* corundum-type Ti$_2$O$_3$ (R$\bar{3}$c): BEEF-vdW lattice parameter along the a axis 5.128 Å, lattice constant c 13.977 Å; vs expt.: a = 5.149, c = 13.642 Å (corundum, 298 K)
* Sn$_3$CdCs$_2$Se$_8$ (P2$_1$2$_1$2$_1$): HSE formation energy -0.77 eV per atom
* NiLuSi$_3$ (Cmmm): GGA-PBEsol longitudinal sound velocity 6.11 km s⁻¹, transverse sound velocity v$_t$ 3.64 km s⁻¹, Θ$_D$ 481 K
* Ag$_2$NbS$_8$P$_2$ (Pnma): PBE0 theoretical minimum direct band gap 3.47 eV
* Lu$_7$CsSe$_{11}$ (Cmce): optB86b-vdW atomic volume 28.1 Å³ per atom; vs expt.: volume 28.19 Å³/atom (293 K, diffraction)
* NiCr2O4 (Fd-3m): r2SCAN+rVV10 modulus of elasticity in shear (isotropic) 63.2 GPa, polycrystalline Young's modulus E 171 GPa, isotropic Poisson's ratio 0.352
* CdCl2-type CoCl$_2$, on the r2SCAN+U+rVV10 structure: PBE0 theoretical minimum direct band gap 5.02 eV; vs expt.: optical gap 3.35 eV (single crystal, charge-transfer absorption edge)
* cubic ThO$_2$: revPBE modulus of elasticity in shear (isotropic) 83.3 GPa, polycrystalline Young's modulus E 216 GPa, isotropic Poisson's ratio 0.299, C$_{11}$ 342 GPa, C$_{12}$ 98.7 GPa, C$_{13}$ 98.7 GPa; vs expt.: shear modulus 96.9 GPa (fluorite, 298 K, extrapolated to zero porosity), Young's modulus 241 GPa (ceramic, typical value), Poisson's ratio 0.284 (single crystal), C11 367 GPa (cubic, single crystal, 298 K), C12 106 GPa (fluorite, single crystal)
* tetragonal spinel Mn$_3$O$_4$: vdW-DF3-opt2 C$_{33}$ 150 GPa, C$_{44}$ 42.6 GPa, C$_{66}$ 26.0 GPa
* chalcopyrite InCuSe$_2$: rVV10 theoretical energy gap 0.00 eV; vs expt.: band gap 1.04 eV (chalcopyrite)
* L12 AuCu$_3$ (Pm$\bar{3}$m): r²SCAN formation energy -0.04 eV per atom; vs expt.: formation enthalpy -29 kJ/mol (320 K)
* witherite (BaCO$_3$) (Pnma): LDA formation energy -2.57 eV per atom; vs expt.: formation enthalpy -1219 kJ/mol (witherite, 298 K)
* Co2MnSn (Fm-3m): BLYP formation energy 0.04 eV per atom; vs expt.: formation enthalpy -62.41 kJ/mol, or -0.1617 eV/atom (powder, 298 K, high-temperature direct synthesis calorimetry)
* chalcopyrite ZnSiAs$_2$ (I$\bar{4}$2d): LDA optical dielectric constant 12.9; vs expt.: electronic permittivity 10.308 (in the basal plane)
* hexagonal CdSe: RPBE formation energy -0.63 eV per atom; vs expt.: formation enthalpy -143 kJ/mol (298 K, experimental value quoted from handbooks)
* YbB$_6$ (Pm$\bar{3}$m): B3LYP theoretical minimum direct band gap 0.42 eV; vs expt.: band gap 0.3 eV (approximate, between B 2p valence and Yb 5d conduction states)
* zinc-blende ZnS: revPBE lattice parameter along the a axis 5.493 Å; vs expt.: a = 5.406 Å (zincblende)
* rhombohedral B$_4$C, on the r2SCAN structure: diffusion Monte Carlo crystal cohesive energy 6.39 eV per atom; vs expt.: cohesive energy 3020 kJ/mol
* rock-salt BaSe (Fm$\bar{3}$m): LDA C$_{33}$ 104 GPa, C$_{44}$ 15.6 GPa, C$_{66}$ 15.6 GPa
* Ge: AM05 B$_0$ 66 GPa; vs expt.: bulk modulus 77 GPa (diamond cubic)
* CoZr$_2$ (I4/mcm): revPBE atomic volume 18.8 Å³ per atom; vs expt.: volume 18.62 Å³/atom (diffraction)
* Fe$_2$SrAs$_2$ (I4/mmm): AM05 theoretical energy gap 0.00 eV
* CuBaSF (P4/nmm): AM05 lattice parameter along the a axis 4.051 Å, lattice constant c 8.991 Å; vs expt.: a = 4.123, c = 9.033 Å
* geikielite (MgTiO3) (R-3): HSE06+D3 modulus of elasticity in shear (isotropic) 102 GPa, polycrystalline Young's modulus E 259 GPa, isotropic Poisson's ratio 0.276, C$_{11}$ 369 GPa, C$_{12}$ 159 GPa, C$_{13}$ 100 GPa
* YbKSiS$_4$ (P2$_1$): rVV10 atomic volume 24.5 Å³ per atom; vs expt.: volume 24.10 Å³/atom (298 K, diffraction)
* Mo$_3$Zn$_2$O$_8$ (P6$_3$mc), on the r2SCAN+U structure: PBE0 theoretical minimum direct band gap 3.68 eV; vs expt.: smallest direct gap 1.9 eV (single crystal, photoelectrochemical photocurrent spectrum)
* Ag3VO4 (C2/c): HSE06+D3 lattice parameter along the a axis 10.078 Å, cell length b 4.965 Å, lattice constant c 10.144 Å, lattice angle β 115.79 °; vs expt.: a = 10.188, b = 4.975, c = 10.201 Å (single crystal, 153 K, single-crystal X-ray diffraction, on the paper's own axes)
* ZnSe: r2SCANh atomic volume 22.7 Å³ per atom; vs expt.: volume 22.55 Å³/atom (diffraction)
* MAX-phase V$_2$GeC: MS2 modulus of elasticity in shear (isotropic) 112 GPa, polycrystalline Young's modulus E 283 GPa, isotropic Poisson's ratio 0.267, C$_{11}$ 311 GPa, C$_{12}$ 132 GPa, C$_{13}$ 158 GPa
* Bi$_7$O$_5$F$_{11}$ (C2), on the r2SCAN structure: r2SCANh theoretical minimum direct band gap 5.27 eV; vs expt.: band gap 4.05 eV (UV-vis diffuse reflectance)
* Cu$_2$La (P6/mmm): r²SCAN formation energy -0.19 eV per atom
* orthoferrite FeSmO$_3$ (Pnma): r2SCAN+U atomic volume 11.7 Å³ per atom; vs expt.: volume 11.64 Å³/atom (296 K, diffraction)